DFT results

Calculations on Ba2CdSn2O7 in I4/mmm (at 10 GPa) with DFT-HSE06 yield a lattice constant a of 4.005 Å, a lattice parameter c of 20.71 Å, a crystallographic density Dx of 7.365 g/cc, a nearest-neighbor distance averaged over all atoms of 2.149 Å and an average of the 12 shortest interatomic distances from the Cd site of 2.773 Å. Calculations on InGeP in #156 with DFT-HSE06 yield a lattice constant a of 4.112 Å, a lattice parameter c of 10.15 Å, a crystallographic density Dx of 4.880 g/cc, a nearest-neighbor distance averaged over all atoms of 2.467 Å, a shortest In–neighbor distance in the first coordination shell of 2.526 Å and a maximum distance from In to its first-shell neighbors of 2.657 Å. Measurements on Pd2Ge (Fe2P type, P-62m) find a density of 10.69 g/cm³ (X-ray density). Calculations on Pd2Ge in #129 with DFT-r2SCAN yield a lattice constant a of 3.808 Å, a lattice parameter c of 6.418 Å, a crystallographic density Dx of 10.19 g/cc, a nearest-neighbor distance averaged over all atoms of 2.447 Å, a shortest Pd–neighbor distance in the first coordination shell of 2.408 Å and a maximum distance from Pd to its first-shell neighbors of 3.024 Å. Calculations on ScNiGa in #189 (uniaxial strain ∥ [1-100]: -1.5%) with DFT-r2SCAN yield a lattice constant a of 6.727 Å, a lattice parameter c of 3.491 Å, a crystallographic density Dx of 6.251 g/cc, a nearest-neighbor distance averaged over all atoms of 2.552 Å, a shortest Ga–neighbor distance in the first coordination shell of 2.454 Å and a maximum distance from Ga to its first-shell neighbors of 3.021 Å. With DFT-HSE06, we obtain for PbTi2SnO6 in Amm2 (-1.5% uniaxial strain along [100]) a lattice constant a of 3.741 Å, a unit cell dimension b of 7.607 Å, a lattice parameter c of 9.557 Å, a crystallographic density Dx of 6.320 g/cc, a nearest-neighbor distance averaged over all atoms of 1.956 Å and a shortest Pb–neighbor distance in the first coordination shell of 2.539 Å. Calculations on MgCd3S2Se2 in R3m (+3% biaxial strain in the (0001) plane) with DFT-HSE06 yield a lattice constant a of 4.016 Å, a lattice parameter c of 37.35 Å, a crystallographic density Dx of 5.574 g/cc, a nearest-neighbor distance averaged over all atoms of 2.769 Å, a shortest Mg–neighbor distance in the first coordination shell of 2.696 Å and a maximum distance from Mg to its first-shell neighbors of 2.784 Å. Experimentally, SnS2 (berndtite, P-3m1) has a density of 4.5 g/cm³ (synthetic). Calculations on tin disulfide in #227 with DFT-HSE06 yield a lattice constant a of 10.41 Å, a crystallographic density Dx of 4.301 g/cc, a nearest-neighbor distance averaged over all atoms of 2.565 Å, a shortest S–neighbor distance in the first coordination shell of 2.565 Å and a maximum distance from S to its first-shell neighbors of 2.565 Å. Calculations on RuRhCo2Al4 in #139 (+1.5% (001) biaxial strain) with DFT-r2SCAN yield a lattice constant a of 4.184 Å, a lattice parameter c of 11.47 Å, a crystallographic density Dx of 7.111 g/cc, a nearest-neighbor distance averaged over all atoms of 2.523 Å, a shortest Ru–neighbor distance in the first coordination shell of 2.559 Å and a maximum distance from Ru to its first-shell neighbors of 2.559 Å. With DFT-r2SCAN, we obtain for NbMo8 in #139 a lattice constant a of 9.498 Å, a lattice parameter c of 3.166 Å, a crystallographic density Dx of 10.01 g/cc, a nearest-neighbor distance averaged over all atoms of 2.716 Å, a shortest Mo–neighbor distance in the first coordination shell of 2.692 Å and a maximum distance from Mo to its first-shell neighbors of 2.767 Å. Calculations on YPd5Se in P4/mmm (+1.5% uniaxial strain along [001]) with DFT-r2SCAN yield a lattice constant a of 4.099 Å, a lattice parameter c of 7.248 Å, a crystallographic density Dx of 9.543 g/cc, a nearest-neighbor distance averaged over all atoms of 2.668 Å, a shortest Pd–neighbor distance in the first coordination shell of 2.575 Å and a maximum distance from Pd to its first-shell neighbors of 2.909 Å. As measured, SiP (Cmc21) has a density of 2.4 g/cm³ (powder). Calculations on SiP in P-3m1 with rev-vdW-DF2 yield a lattice constant a of 3.549 Å, a lattice parameter c of 7.529 Å, a crystallographic density Dx of 2.388 g/cc and a nearest-neighbor distance averaged over all atoms of 2.284 Å. With DFT-r2SCAN, we obtain for WIn2OF5 in #107 (under 3 GPa) a lattice constant a of 5.790 Å, a lattice parameter c of 8.730 Å, a crystallographic density Dx of 5.951 g/cc, a nearest-neighbor distance averaged over all atoms of 2.102 Å, a shortest O–neighbor distance in the first coordination shell of 1.739 Å and a maximum distance from O to its first-shell neighbors of 1.739 Å. With DFT-r2SCAN, we obtain for VGaF3 in #221 a lattice constant a of 4.116 Å, a crystallographic density Dx of 4.231 g/cc and a nearest-neighbor distance averaged over all atoms of 2.228 Å. In the lab, Bi2O2Te (I4/mmm) shows a = 3.98, c = 12.7 Å (tetragonal layered). With DFT-HSE06, we obtain for bismuth oxytelluride in #139 a lattice constant a of 3.971 Å, a lattice parameter c of 12.71 Å, a crystallographic density Dx of 9.569 g/cc, a nearest-neighbor distance averaged over all atoms of 2.550 Å, a shortest Te–neighbor distance in the first coordination shell of 3.422 Å and a maximum distance from Te to its first-shell neighbors of 4.400 Å. Calculations on In6NP4As in #156 with DFT-r2SCAN yield a lattice constant a of 4.097 Å, a lattice parameter c of 20.14 Å, a crystallographic density Dx of 5.113 g/cc and a nearest-neighbor distance averaged over all atoms of 2.468 Å. Calculations on Ta7Pt6 in #166 with DFT-r2SCAN yield a lattice constant a of 5.216 Å, a lattice parameter c of 27.70 Å, a crystallographic density Dx of 18.60 g/cc, a nearest-neighbor distance averaged over all atoms of 2.678 Å, a shortest Pt–neighbor distance in the first coordination shell of 2.574 Å and a maximum distance from Pt to its first-shell neighbors of 3.170 Å. With r2SCAN+D3(BJ), we obtain for C6H14AgN4O12 in #2 (-1% (001) biaxial strain) a lattice constant a of 5.178 Å, a unit cell dimension b of 6.682 Å, a lattice parameter c of 10.40 Å, a crystallographic density Dx of 2.215 g/cc, a nearest-neighbor distance averaged over all atoms of 1.119 Å and a shortest Ag–neighbor distance in the first coordination shell of 2.160 Å. With r2SCAN+D3(BJ), we obtain for HfSn4Se10 in #164 a lattice constant a of 3.809 Å, a lattice parameter c of 31.14 Å, a crystallographic density Dx of 6.126 g/cc, a nearest-neighbor distance averaged over all atoms of 2.701 Å, a shortest Hf–neighbor distance in the first coordination shell of 2.677 Å and a maximum distance from Hf to its first-shell neighbors of 2.677 Å. With DFT-r2SCAN, we obtain for ZrIrGa5 in #123 a lattice constant a of 4.222 Å, a lattice parameter c of 6.684 Å, a crystallographic density Dx of 8.810 g/cc, a nearest-neighbor distance averaged over all atoms of 2.624 Å, a shortest Ir–neighbor distance in the first coordination shell of 2.519 Å and a maximum distance from Ir to its first-shell neighbors of 2.519 Å. Calculations on Cd8S3O2SeTe2 in #25 with DFT-PBEsol yield a lattice constant a of 4.130 Å, a unit cell dimension b of 8.371 Å, a lattice parameter c of 11.47 Å, a crystallographic density Dx of 5.701 g/cc and a nearest-neighbor distance averaged over all atoms of 2.410 Å. Calculations on TaRhAu in I4mm (-2.4% biaxial strain in the (001) plane) with DFT-r2SCAN yield a lattice constant a of 3.286 Å, a lattice parameter c of 8.878 Å, a crystallographic density Dx of 16.66 g/cc, a nearest-neighbor distance averaged over all atoms of 2.693 Å, a shortest Ta–neighbor distance in the first coordination shell of 2.632 Å and a maximum distance from Ta to its first-shell neighbors of 3.286 Å. With DFT-HSE06, we obtain for Si5Ge4Sn in Imm2 (at 6 GPa) a lattice constant a of 3.896 Å, a unit cell dimension b of 3.901 Å, a lattice parameter c of 27.64 Å, a crystallographic density Dx of 4.345 g/cc, a nearest-neighbor distance averaged over all atoms of 2.369 Å and a shortest Ge–neighbor distance in the first coordination shell of 2.362 Å. Calculations on LiBa2CuAs2 in #187 with DFT-PBEsol yield a lattice constant a of 4.420 Å, a lattice parameter c of 8.904 Å, a crystallographic density Dx of 5.456 g/cc and a nearest-neighbor distance averaged over all atoms of 2.827 Å. Calculations on VPdAu in #47 (uniaxial strain ∥ [001]: +2%) with DFT-r2SCAN yield a lattice constant a of 2.811 Å, a unit cell dimension b of 3.781 Å, a lattice parameter c of 8.513 Å, a crystallographic density Dx of 13.01 g/cc, a nearest-neighbor distance averaged over all atoms of 2.721 Å and a shortest Pd–neighbor distance in the first coordination shell of 2.692 Å.